DFT (r2SCAN) run on H2Mg2SiO5 (Imm2), +1% biaxial strain in the (001) plane finished: average electron effective mass = 0.47 m₀
DFT (LDA) run on MgCuBiBr (P4/mmm) finished: lowest optical phonon frequency at Γ (imaginary shown as negative) = -64.72 cm-1
PET-MAD-S 1.6 (machine-learned potential) run on monoclinic ordered ScSbSe0.5Te2.5 (Pm) finished: enthalpy of formation = -0.9 eV atom⁻¹
LDA (VWN) run on monoclinic Bi2Cd3S2Cl8 (C2/m) finished: computed smallest direct gap = 2.672 eV
PET-OMAD-S (machine-learned potential) run on cubic InAgRb2Br6 (Fm-3m) finished: mean atomic volume = 32 A^3/atom
DFT (r2SCAN) run on rhombohedral RuBiO3 (R3c) finished: N(E) within ~0.2 eV of EF = 0.573 states/eV per atom
DFT-PBEsol run on hexagonal NbP (P-6m2), keeping the WP lattice finished: N(E) within ~0.2 eV of EF = 0.282 states/eV per atom, mean magnitude of the group velocity on the Fermi surface = 3.617 10⁵ m/s, Voigt–Reuss–Hill shear modulus = 132.7 GPa, VRH-averaged elastic modulus E = 344.0 GPa, C11 = 347.2 GPa, C12 = 200.9 GPa
Vashishta (force field) run on β-quartz SiO2, -1.6% isotropic strain within the (0001) plane (remark: without LO-TO splitting) finished: top zone-centre optical mode = 616 cm-1 [experiment: unstrained SiO2 (rutile (stishovite), P42/mnm): highest zone-centre phonon = 967 cm⁻¹ (Raman scattering)]
rev-vdW-DF2 run on h-BN (P63/mmc), +0.75% biaxial strain in the (0001) plane finished: lowest optical phonon frequency at Γ (imaginary shown as negative) = 37.27 cm-1
HSE03 run on hexagonal ZnCaO2 (P-6m2) finished: computed smallest direct gap = 2.427 eV
PBE+D3(BJ) run on orthorhombic VAlAs2I2 (Amm2) finished: enthalpy of formation = -0.2 eV atom⁻¹
SevenNet-0 (machine-learned potential) run on wurtzite ZnSe (P63mc) finished: mean atomic volume = 24 A^3/atom [experiment: volume = 22.39 Å³/atom (diffraction)]
MACE-MPA-0+D3(BJ) (machine-learned potential) run on tetragonal ordered PbHf0.5Ti0.5O3 (P4mm) (remark: without LO-TO splitting) finished: top zone-centre optical mode = 738 cm-1
GW (G0W0 from PBE) run on W4S5Se3 (Pm), +1% biaxial strain in the (001) plane finished: computed smallest direct gap = 1.805 eV
DFT-PBE run on 2H-Si, under uniaxial strain of -1.2% in the [1-100] direction (remark: without LO-TO splitting) finished: top zone-centre optical mode = 504 cm-1 [experiment: unstrained Si (4-layer polytype, P63/mmc): highest zone-centre phonon = 516 cm⁻¹ (powder, Raman at room temperature)]
MACE-MPA-0+D3(BJ) (machine-learned potential) run on trigonal ordered InSe0.5S0.5 (P3m1) finished: mean atomic volume = 29 A^3/atom